Calculated properties

Calculations on IrOTe (space group No. 156) with DFT (PBE) (remark: without LO-TO splitting) yield a maximum zone-center phonon frequency (no LO-TO splitting) of 327 1/cm.
With MACE-MPA-0 (machine-learned potential), we obtain for MgZnSSe (space group P3m1) (remark: without LO-TO splitting) a maximum zone-center phonon frequency (no LO-TO splitting) of 313 1/cm.
With PET-OMAD-S (machine-learned potential), we obtain for BiSbSeTe$_{2}$ (space group No. 44) (remark: without LO-TO splitting) a maximum zone-center phonon frequency (no LO-TO splitting) of 150 1/cm.
Calculations on Ta$_{5}$VN$_{6}$ (tantalum vanadium nitride) (space group No. 8) with PET-OMAD-S (machine-learned potential) (remark: without LO-TO splitting) yield a maximum zone-center phonon frequency (no LO-TO splitting) of 723 1/cm.
Calculations on ScTaO$_{4}$ (scandium tantalum oxide) (space group No. 115) with DFT-LDA (remark: without LO-TO splitting) yield a maximum zone-center phonon frequency (no LO-TO splitting) of 697 1/cm.
With MACE-MPA-0 (machine-learned potential), we obtain for In$_{5}$NAs$_{4}$ (space group No. 160) (remark: without LO-TO splitting) a maximum zone-center phonon frequency (no LO-TO splitting) of 508 1/cm.
With MACE-MPA-0 (machine-learned potential), we obtain for ScHf2Nb (space group Pmm2) (remark: without LO-TO splitting) a maximum zone-center phonon frequency (no LO-TO splitting) of 169 1/cm.
Calculations on NaZrS$_{2}$ (sodium zirconium sulfide) (space group No. 160) with PET-OMat-S (machine-learned potential) (remark: without LO-TO splitting) yield a maximum zone-center phonon frequency (no LO-TO splitting) of 328 1/cm.
Experimentally, unstrained LiH (Fm-3m) has a highest zone-centre phonon of 592.4 cm⁻¹. With DFT (PBEsol), we obtain for rock-salt LiH (-1.6% uniaxial strain along [111]) (remark: without LO-TO splitting) a maximum zone-center phonon frequency (no LO-TO splitting) of 644 1/cm.
Experimentally, MgTe (phase not stated) has a zone-centre TO phonon of 235 cm⁻¹ (300 K, Raman spectroscopy). Calculations on MgTe (space group F-43m) with DFT (PBEsol) (remark: without LO-TO splitting) yield a maximum zone-center phonon frequency (no LO-TO splitting) of 239 1/cm.
Calculations on Ba$_{3}$SiSe (space group No. 156) with PET-OMat-S (machine-learned potential) (remark: without LO-TO splitting) yield a maximum zone-center phonon frequency (no LO-TO splitting) of 211 1/cm.
Calculations on Rb2KNbO8 (space group I-42m) with MACE-MPA-0 (machine-learned potential) (remark: without LO-TO splitting) yield a maximum zone-center phonon frequency (no LO-TO splitting) of 839 1/cm.
With DFT (PBEsol), we obtain for Ca2Sc2CAs2 (space group P-6m2) (remark: without LO-TO splitting) a maximum zone-center phonon frequency (no LO-TO splitting) of 385 1/cm.
Calculations on Pd$_{2}$NiSi$_{6}$ (palladium nickel silicide) (space group No. 164) with PET-OMat-S (machine-learned potential) (remark: doubtful: it relaxed to a cell whose proportions differ from the given one's by over 8%; without LO-TO splitting) yield a maximum zone-center phonon frequency (no LO-TO splitting) of 326 1/cm.
Calculations on HgZnO$_{2}$ (mercury zinc oxide) (space group No. 156) with DFT (PBEsol) (remark: without LO-TO splitting) yield a maximum zone-center phonon frequency (no LO-TO splitting) of 560 1/cm.
With DFT-LDA, we obtain for ZrSe$_{2}$ (zirconium selenide) (space group No. 164) (-1% uniaxial strain along [1-100]) (remark: without LO-TO splitting) a maximum zone-center phonon frequency (no LO-TO splitting) of 253 1/cm.
Calculations on ScInN$_{2}$ (scandium indium nitride) (space group No. 166) (+2.4% biaxial strain in the (0001) plane) with DFT (PBEsol) (remark: without LO-TO splitting) yield a maximum zone-center phonon frequency (no LO-TO splitting) of 551 1/cm.
Calculations on HfZr$_{2}$S$_{6}$ (hafnium zirconium sulfide) (space group No. 139) with MACE-MPA-0 (machine-learned potential) (remark: without LO-TO splitting) yield a maximum zone-center phonon frequency (no LO-TO splitting) of 280 1/cm.
With DFT (PBE), we obtain for BaSrNBr (space group No. 160) (remark: without LO-TO splitting) a maximum zone-center phonon frequency (no LO-TO splitting) of 355 1/cm.
Calculations on AgScSSe (space group Cc) with PET-OMat-S (machine-learned potential) (remark: without LO-TO splitting) yield a maximum zone-center phonon frequency (no LO-TO splitting) of 335 1/cm.
Calculations on CsPbClBr$_{2}$ (space group No. 123) with WC (remark: without LO-TO splitting) yield a maximum zone-center phonon frequency (no LO-TO splitting) of 155 1/cm.
Calculations on Si2GeO6 (space group C2) (+0.8% biaxial strain in the (010) plane) with MACE-MPA-0 (machine-learned potential) (remark: without LO-TO splitting) yield a maximum zone-center phonon frequency (no LO-TO splitting) of 1086 1/cm.
With MACE-MPA-0 (machine-learned potential), we obtain for Rb$_{2}$NiTe$_{2}$ (rubidium nickel telluride) (space group No. 71) (remark: without LO-TO splitting) a maximum zone-center phonon frequency (no LO-TO splitting) of 223 1/cm.
With DFT (PBE), we obtain for a two-dimensional (2D) nanosheet of BiSbTe$_{3}$ (+4.5% biaxial strain in its plane) (remark: without LO-TO splitting) a maximum zone-center phonon frequency (no LO-TO splitting) of 147 1/cm.